First-principles data

Q: What does r2SCAN+rVV10 give for Sr3Bi2Fe2O9 (Imm2)?
A: The energy of formation is -2.16 eV/atom.

Task: estimate the HSE06+D3 result for Na2TiSe3 (C2/m).
Answer: energy of formation -1.33 eV/atom

Task: estimate the r2SCAN meta-GGA result for CaAlN (P4/nmm).
Answer: energy of formation -0.94 eV/atom

Task: estimate the r2SCAN meta-GGA result for GdMnFe (Imma).
Answer: energy of formation 0.05 eV/atom

Q: What does DFT (PBE) give for Lu2Ba3O5Cl2 (I4/mmm)?
A: The energy of formation is -3.02 eV/atom.

Task: estimate the HSE06 hybrid DFT result for Lu10O23Se4 (P1).
Answer: energy of formation -2.70 eV/atom

Q: What does r2SCAN meta-GGA give for Fe2Mg3H14 (P-4m2)?
A: The energy of formation is -0.16 eV/atom.

Q: What does DFT (PBE) give for AlLiCs2Sb2 (Ibam)?
A: The energy of formation is -0.52 eV/atom.

Task: estimate the r2SCAN meta-GGA result for Ni9ThSi4 (I4/mcm).
Answer: energy of formation -0.60 eV/atom

Task: estimate the r2SCAN+rVV10 result for AcCl2F (P63/mmc).
Answer: energy of formation -3.47 eV/atom

Q: What does r2SCAN meta-GGA give for VCdTlO4 (Cc)?
A: The energy of formation is -1.88 eV/atom.

Task: estimate the HSE06 hybrid DFT result for Y2LuSbO6 (R3).
Answer: energy of formation -2.96 eV/atom

Q: What does r2SCANh give for SnMgP2 (P-4m2)?
A: The energy of formation is -0.41 eV/atom.

Q: What does r2SCAN meta-GGA give for V2SrF6 (P-31m)?
A: The energy of formation is -3.42 eV/atom.

Q: What does HSE06 hybrid DFT give for In3AgTe5 (P1)?
A: The energy of formation is -0.43 eV/atom.

Q: What does r2SCAN meta-GGA give for AuCu3-type In3Y?
A: The energy of formation is -0.53 eV/atom.

Task: estimate the DFT (PBE) result for UAsTe (P4/nmm).
Answer: energy of formation -0.66 eV/atom

Task: estimate the r2SCAN meta-GGA result for TaMnBa2O6 (I4/mmm).
Answer: energy of formation -3.02 eV/atom

Task: estimate the r2SCAN meta-GGA result for GaLiSi2O6 (C222).
Answer: energy of formation -2.70 eV/atom

Task: estimate the r2SCAN meta-GGA result for Hg3Gd (Pm-3m).
Answer: energy of formation -0.38 eV/atom

Q: What does r2SCAN meta-GGA give for ZrHf (Pmmm)?
A: The energy of formation is 0.02 eV/atom.

Task: estimate the r2SCAN meta-GGA result for CuPS (Pnma).
Answer: energy of formation -0.30 eV/atom

Task: estimate the r2SCAN meta-GGA result for TiIn2Br6 (P4/mnc).
Answer: energy of formation -1.11 eV/atom

Task: estimate the r2SCAN meta-GGA result for NdLiTeS (R-3m).
Answer: energy of formation -1.76 eV/atom

Task: estimate the r2SCAN meta-GGA result for RuCa2O4 (Cmce).
Answer: energy of formation -2.37 eV/atom

In experiments on Rb2O2 (Immm), the formation enthalpy is -472 kJ/mol, or -1.22 eV/atom (298 K).
Q: What does r2SCAN meta-GGA give for Rb2O2 (Immm)?
A: The energy of formation is -1.12 eV/atom.

Q: What does r2SCAN+U give for VPrSrO4 (I4mm)?
A: The energy of formation is -3.17 eV/atom.

Measurements on ZrI2 (phase not stated) find a formation enthalpy of -259 kJ/mol, or -0.895 eV/atom (298 K).
Q: What does r2SCAN+D3 give for ZrI2 (R-3)?
A: The energy of formation is -0.97 eV/atom.

Task: estimate the r2SCAN meta-GGA result for YTa4Fe8 (P6/mmm).
Answer: energy of formation -0.05 eV/atom

Task: estimate the r2SCAN meta-GGA result for NbLi2RbS4 (I-42m).
Answer: energy of formation -1.36 eV/atom

Q: What does r2SCAN meta-GGA give for EuAuGe (R32)?
A: The energy of formation is -0.81 eV/atom.

Experiment gives KFeO2 (Pbca) a formation enthalpy of -1.79 eV/atom (298 K, thermochemical tables).
Task: estimate the r2SCAN+U result for KFeO2 (P3121).
Answer: energy of formation -1.76 eV/atom